Calculated properties

* monoclinic Ra2CaB2O6 [#12]: r2SCAN calculated direct gap E_g,dir with spin-orbit coupling included 4.88 eV
* K2Pd3Te4 [Fmmm]: r²SCAN+rVV10 calculated direct gap E_g,dir with spin-orbit coupling included 0.48 eV
* monoclinic ThSrRb2O4 [#10]: r2SCAN calculated direct gap E_g,dir with spin-orbit coupling included 3.51 eV
* orthorhombic InNaRb2Sb2 [#72]: r²SCAN+rVV10 calculated direct gap E_g,dir with spin-orbit coupling included 0.91 eV
* rhombohedral HfIn3Y3Se8 [#166]: r²SCAN+rVV10 calculated direct gap E_g,dir with spin-orbit coupling included 0.30 eV
* rhombohedral YTlNa2Br6 [#146]: r²SCAN+rVV10 calculated direct gap E_g,dir with spin-orbit coupling included 3.93 eV
* monoclinic Ga2MgI8 [#12]: r²SCAN+rVV10 calculated direct gap E_g,dir with spin-orbit coupling included 2.00 eV
* orthorhombic HfCuNaS3 [#63]: r2SCAN calculated direct gap E_g,dir with spin-orbit coupling included 0.96 eV; vs observed: HfCuNaS3 (Pnma): band gap 1.5 eV (powder, diffuse reflectance)
* triclinic C13H13O5PW [#2]: r²SCAN+rVV10 calculated direct gap E_g,dir with spin-orbit coupling included 3.03 eV
* Bi5TiNbWO15 [C2]: r2SCAN calculated direct gap E_g,dir with spin-orbit coupling included 2.21 eV
* hexagonal Mg3Yb4H14 [#189]: r2SCAN calculated direct gap E_g,dir with spin-orbit coupling included 0.40 eV
* In2GaI3 [Immm]: r²SCAN+rVV10 calculated direct gap E_g,dir with spin-orbit coupling included 1.19 eV
* Rb2SbCl3F2 [P-1]: r²SCAN+rVV10 calculated direct gap E_g,dir with spin-orbit coupling included 3.21 eV
* monoclinic Ag2BaSiTe2S2 [#5]: r²SCAN+rVV10 calculated direct gap E_g,dir with spin-orbit coupling included 0.85 eV
* triclinic SnZnP2O7 [#2]: r2SCAN calculated direct gap E_g,dir with spin-orbit coupling included 3.52 eV
* trigonal W2KRb3S8 [#164]: r²SCAN+rVV10 calculated direct gap E_g,dir with spin-orbit coupling included 2.38 eV
* tetragonal PaK2RbF8 [#119]: r2SCAN calculated direct gap E_g,dir with spin-orbit coupling included 4.82 eV
* trigonal BiPbO2F [#156]: r²SCAN+rVV10 calculated direct gap E_g,dir with spin-orbit coupling included 2.70 eV
* trigonal ordered Cd0.5Zn0.5Te [#156]: r²SCAN+rVV10 calculated direct gap E_g,dir with spin-orbit coupling included 0.98 eV
* triclinic NH4Sb(PO4)F·H2O [#2]: r²SCAN+rVV10 calculated direct gap E_g,dir with spin-orbit coupling included 4.78 eV
* triclinic C10H10BiBr5N2 [#2]: r²SCAN+rVV10 calculated direct gap E_g,dir with spin-orbit coupling included 1.59 eV
* Li2PbRh2O6 [C2/m]: r2SCAN calculated direct gap E_g,dir with spin-orbit coupling included 1.61 eV
* cubic NbTiRaNaO6 [#216]: r2SCAN calculated direct gap E_g,dir with spin-orbit coupling included 2.02 eV
* tetragonal Ga2InTlBr8 [#119]: r²SCAN+rVV10 calculated direct gap E_g,dir with spin-orbit coupling included 2.69 eV